Simulation summary

With PET-OMAD-S (machine-learned potential), we obtain for hexagonal Ge₃Si [P6̄m2] (uniaxially strained by -2% along [0001]) a volume per atom of 22 A^3/atom.
Measurements on unstrained Ge (Fd-3m) find a volume of 22.64 Å³/atom (298 K, diffraction). Calculations on hexagonal-diamond germanium (+1.2% biaxial strain parallel to (0001)) with SevenNet-l3i5 (machine-learned potential) yield a volume per atom of 24 A^3/atom.
Calculations on tetragonal WMoO₆ [P4/mmm] with MACE-MPA-0 (machine-learned potential) yield a volume per atom of 14 A^3/atom.
Calculations on tetragonal Ge₅HfN₈ [I4̄] with rev-vdW-DF2 yield a volume per atom of 12 A^3/atom.
With DFT-PBE, we obtain for hexagonal Pd₃Ni₃GeSi₂ [P6̄] a volume per atom of 13 A^3/atom.
In experiments on ZnS (8-layer polytype, P63mc), the volume is 19.71 Å³/atom (diffraction). With PET-OMAD-S (machine-learned potential), we obtain for 24R-zinc sulfide [R3m] a volume per atom of 19 A^3/atom.
With DFT-PBE, we obtain for orthorhombic TiWO₄ [Cmmm] a volume per atom of 11 A^3/atom.
With PET-MAD-S 1.6+D3(BJ) (machine-learned potential), we obtain for In4GaPSb4 [Cm] (-2% biaxial strain in the (010) plane) a volume per atom of 30 A^3/atom.
With PET-MAD-S 1.6+D3(BJ) (machine-learned potential), we obtain for orthorhombic Cd₄HgS₅ [Imm2] a volume per atom of 25 A^3/atom.
In experiments on unstrained PbO (P4/nmm), the volume is 19.83 Å³/atom (295 K, diffraction). Calculations on α-PbO [P4/nmm] (-1.5% biaxial strain in the (001) plane) with rVV10 yield a volume per atom of 20 A^3/atom.
With DFT-PBE, we obtain for rhombohedral In₃AlP₂Sb₂ [R3m] (uniaxially strained by -0.5% along [112̄0]) a volume per atom of 30 A^3/atom.
Calculations on cubic manganese aluminum [Pm3̄m] with DFT-PBEsol yield a volume per atom of 12 A^3/atom.